{"formula": "Ni5Mn", "sg": "Cmmm", "xc": "PBEsol", "volume per atom [Å³/atom]": 10.7}
{"formula": "NiPt4Co", "sg": "P4/mmm", "xc": "HISS", "remark": "without LO-TO splitting", "maximum zone-center phonon frequency (no LO-TO splitting) [1/cm]": 249}
{"formula": "Zr2YMgC", "sg": "P4/mmm", "xc": "HSE06", "remark": "doubtful: it includes the strain energy of another functional's geometry", "formation energy from the elements [eV per atom]": -0.34}
{"formula": "SrCO3 (strontium carbonate)", "sg": "R3m", "case": "+1.5% [0001] uniaxial strain, lateral dimensions fixed", "xc": "LDA", "strain energy per atom [meV per atom]": 0.207, "uniaxial tensile stress (negative in compression) [GPa]": 0.808}
{"formula": "CdGe2Cl6", "sg": "C2/m", "xc": "rVV10", "theoretical minimum direct band gap [eV]": 3.052}
{"formula": "SnZn4SSe4", "sg": "R3m", "xc": "r2SCAN", "volume per atom [Å³/atom]": 19.8}
{"formula": "Li4HF3", "sg": "Pm-3m", "xc": "PBEsol+D3(BJ)", "theoretical bandgap energy [eV]": 6.89}
{"formula": "SrPt2ZnCd", "sg": "I-4m2", "xc": "PBEsol", "formation energy from the elements [eV per atom]": -0.54}
{"formula": "ZnMgGeS4", "sg": "I-4", "case": "under uniaxial strain of +1.2% in the [110] direction", "xc": "PET-OMat-S+D3(BJ) (machine-learned potential)", "volume per atom [Å³/atom]": 21.2}
{"formula": "zinc-blende CdTe", "sg": "F-43m", "case": "+1.5% shear strain between [001] and [110]", "xc": "optB88-vdW", "remark": "doubtful: the differences between the cells may be largely numerical noise or rounding; without LO-TO splitting", "maximum zone-center phonon frequency (no LO-TO splitting) [1/cm]": 134, "experimental value": "unstrained CdTe (F-43m): highest zone-centre phonon 141 cm⁻¹ (Raman scattering)"}
{"formula": "BeZn3SeTe3", "sg": "Pmm2", "xc": "r2SCAN", "remark": "without LO-TO splitting", "maximum zone-center phonon frequency (no LO-TO splitting) [1/cm]": 449}
{"formula": "Al2GaBN4", "sg": "I-4", "case": "(001) in-plane biaxial strain of -2%", "xc": "SOGGA", "volume per atom [Å³/atom]": 9.1}
{"formula": "LaSbO4 (lanthanum orthoantimonate)", "sg": "I41/a", "xc": "HSE06", "formation energy from the elements [eV per atom]": -2.43}
{"formula": "Ag2Ni", "sg": "I4/mmm", "xc": "EAM (force field)", "volume per atom [Å³/atom]": 15.5}
{"formula": "Ag2AsS3", "sg": "Imm2", "case": "(100) in-plane biaxial strain of -1.5%", "xc": "optB88-vdW", "remark": "doubtful: the average over energy may be far from the value at the Fermi level itself, and can even change the other way", "density of states N(E) averaged over approximately E_F ± 0.2 eV [states/eV per atom]": 0.619}
{"formula": "Sr2HfO4", "sg": "Pbam", "xc": "GW (G₀W₀@PBEsol)", "theoretical bandgap energy [eV]": 4.98}
{"formula": "ZnHg2SeTe2", "sg": "P3m1", "xc": "Stillinger-Weber (force field)", "bulk modulus K [GPa]": 48}
{"formula": "Al3GaYN5", "sg": "Imm2", "xc": "PBEsol", "formation energy from the elements [eV per atom]": -1.18}
{"formula": "TaAg3SSe3", "sg": "R3m", "xc": "PET-OMat-S (machine-learned potential)", "lowest optical phonon frequency at Γ (imaginary shown as negative) [1/cm]": 40.12}
{"formula": "Co6TiZr2Sc3", "sg": "Cmmm", "case": "(001)-plane biaxial strain: +2.4%, cell clamped out of plane", "xc": "r2SCAN", "remark": "doubtful", "density of states N(E) averaged over approximately E_F ± 0.4 eV [states/eV per atom]": 0.431, "spin polarisation of the electronic states near the Fermi level [%]": 44.81, "maximum local spin moment [μB]": 1.359, "strain energy per atom [meV per atom]": 15.71, "average in-plane stress (tensile positive) [GPa]": 6.411}
{"formula": "VHfN2", "sg": "P-6", "xc": "rev-vdW-DF2", "density of states N(E) averaged over approximately E_F ± 0.4 eV [states/eV per atom]": 0.631}
{"formula": "alpha-silver aluminate", "xc": "r2SCANh", "theoretical minimum direct band gap [eV]": 4.109}
{"formula": "BaAgAu2Ga", "sg": "I-4m2", "xc": "PBEsol", "remark": "without LO-TO splitting", "maximum zone-center phonon frequency (no LO-TO splitting) [1/cm]": 144}
{"formula": "MoHfN", "sg": "P4/nmm", "xc": "PBEsol", "elastic stiffness constant C33 [GPa]": 487.9, "elastic stiffness constant C44 [GPa]": 123.1, "direction-averaged Drude plasma frequency [eV]": 5.099, "in-plane Drude plasma frequency [eV]": 5.230, "Drude plasma frequency for light polarized along c [eV]": 4.826, "mean ρ_0 × λ over crystal directions [10⁻¹⁶ Ω m²]": 11.84}